DFT results

According to HSE, rhombohedral magnesium hexafluorotitanate (#148) (remark: doubtful: the cell may not be fully relaxed) has a shear modulus (Hill average) of 39.64 GPa, a Young's modulus (Hill average) of 93.34 GPa, an elastic constant C11 of 94.28 GPa, an elastic constant C12 of 5.65 GPa, an elastic constant C13 of 36.28 GPa and an elastic constant C33 of 95.91 GPa.
According to GGA-PBEsol, rhombohedral CsBiSe₂ (#160) has a shear modulus (Hill average) of 17.72 GPa, a Young's modulus (Hill average) of 45.35 GPa, an elastic constant C11 of 54.21 GPa, an elastic constant C12 of 22.26 GPa and an elastic constant C13 of 23.05 GPa.
According to MACE-MPA-0 (machine-learned potential), tetragonal PdCuSn (#129) has a shear modulus (Hill average) of 17.52 GPa, a Young's modulus (Hill average) of 49.60 GPa, an elastic constant C11 of 117.0 GPa, an elastic constant C12 of 96.18 GPa, an elastic constant C13 of 81.46 GPa and an elastic constant C33 of 126.0 GPa.
At the PET-OMat-S (machine-learned potential) level, tetragonal Co₅GaAl₄ (#123) shows a shear modulus (Hill average) of 92.40 GPa, a Young's modulus (Hill average) of 235.7 GPa, an elastic constant C11 of 246.0 GPa, an elastic constant C12 of 139.4 GPa, an elastic constant C13 of 138.8 GPa and an elastic constant C33 of 247.6 GPa.
According to SevenNet-0 (machine-learned potential), LiMgAsO4 (I-4) has a shear modulus (Hill average) of 21.87 GPa, a Young's modulus (Hill average) of 57.33 GPa, an elastic constant C11 of 73.48 GPa, an elastic constant C12 of 34.04 GPa, an elastic constant C13 of 43.52 GPa and an elastic constant C33 of 65.37 GPa.
According to SevenNet-l3i5 (machine-learned potential), hexagonal YAlCO (#186) has a shear modulus (Hill average) of 86.34 GPa, a Young's modulus (Hill average) of 217.1 GPa, an elastic constant C11 of 264.4 GPa, an elastic constant C12 of 94.00 GPa, an elastic constant C13 of 89.46 GPa and an elastic constant C33 of 264.5 GPa.
In experiments on Bi2S3 (Pnma), the Young's modulus is 41.5 GPa, the longitudinal speed of sound is 2.864 km/s and the transverse speed of sound is 1.6 km/s. According to GGA-PBEsol, monoclinic bismuth sulfide (#11) has a shear modulus (Hill average) of 11.69 GPa, a Young's modulus (Hill average) of 29.95 GPa, a Poisson's ratio (Hill average) of 0.281, a longitudinal speed of sound in a polycrystal of 2.514 km/s and a transverse speed of sound in a polycrystal of 1.387 km/s.
According to PET-MAD-S 1.6 (machine-learned potential), monoclinic NaHgS (#12) (on the lattice of NaHgSe) has a shear modulus (Hill average) of 7.54 GPa, a Young's modulus (Hill average) of 18.68 GPa, a Poisson's ratio (Hill average) of 0.239, a longitudinal speed of sound in a polycrystal of 2.116 km/s, a transverse speed of sound in a polycrystal of 1.239 km/s and an elastic Debye temperature of 133.4 K.
Experimentally, Sr2ZnSb2 (P63/mmc) has a longitudinal speed of sound of 3.767 km/s (polycrystal, 295 K, ultrasonic pulse) and a transverse speed of sound of 2.174 km/s (polycrystal, 295 K, ultrasonic pulse). According to GGA-PBEsol, orthorhombic Sr₂ZnSb₂ (#36) has a shear modulus (Hill average) of 20.45 GPa, a Young's modulus (Hill average) of 51.74 GPa, a Poisson's ratio (Hill average) of 0.265, a longitudinal speed of sound in a polycrystal of 3.520 km/s and a transverse speed of sound in a polycrystal of 1.991 km/s.
According to vdW-DF-C09, hexagonal BaBi (#194) has a shear modulus (Hill average) of 11.50 GPa, a Young's modulus (Hill average) of 30.80 GPa, an elastic constant C11 of 42.96 GPa, an elastic constant C12 of 33.72 GPa, an elastic constant C13 of 19.49 GPa and an elastic constant C33 of 56.53 GPa.
According to PET-MAD-S 1.6 (machine-learned potential), triclinic Nb₂W₂CN₂ (#1) has a shear modulus (Hill average) of 109.4 GPa, a Young's modulus (Hill average) of 290.8 GPa, a highest zone-centre vibration of the computed cell of 731.0 cm⁻¹, an energy relative to the Imm2 order of -12.82 meV/atom, a Poisson's ratio (Hill average) of 0.330 and a longitudinal speed of sound in a polycrystal of 5.960 km/s.
According to MACE-MPA-0 (machine-learned potential), hexagonal HfCr₆P₄ (#187) has a shear modulus (Hill average) of 76.80 GPa, a Young's modulus (Hill average) of 200.7 GPa, an elastic constant C11 of 278.7 GPa, an elastic constant C12 of 132.7 GPa, an elastic constant C13 of 139.9 GPa and an elastic constant C33 of 198.6 GPa.
At the MACE-MPA-0 (machine-learned potential) level, rhombohedral Co₂Pt₂Rh₃ (#160) shows a shear modulus (Hill average) of 108.1 GPa, a Young's modulus (Hill average) of 281.8 GPa, an elastic constant C11 of 422.0 GPa, an elastic constant C12 of 171.6 GPa, an elastic constant C13 of 144.3 GPa and an elastic constant C33 of 387.6 GPa.
At the EAM (force field) level, PtCo3Al (Imm2) (remark: doubtful: it relaxed to a cell whose proportions differ from the given one's by over 8%) shows a shear modulus (Hill average) of 47.73 GPa, a Young's modulus (Hill average) of 130.5 GPa, a Poisson's ratio (Hill average) of 0.367, a longitudinal speed of sound in a polycrystal of 4.669 km/s, a transverse speed of sound in a polycrystal of 2.139 km/s and an elastic Debye temperature of 307.6 K.
At the SevenNet-l3i5 (machine-learned potential) level, trigonal YZrSbO₆ (#149) shows a shear modulus (Hill average) of 62.71 GPa, a Young's modulus (Hill average) of 163.1 GPa, an elastic constant C11 of 265.8 GPa, an elastic constant C12 of 129.7 GPa, an elastic constant C13 of 93.02 GPa and an elastic constant C33 of 144.3 GPa.
According to MACE-MPA-0 (machine-learned potential), orthorhombic Be₂Cd₃Se₄Te (#44) has a shear modulus (Hill average) of 19.74 GPa, a Young's modulus (Hill average) of 52.57 GPa, a Poisson's ratio (Hill average) of 0.332, a longitudinal speed of sound in a polycrystal of 3.880 km/s, a transverse speed of sound in a polycrystal of 1.947 km/s and an elastic Debye temperature of 221.0 K.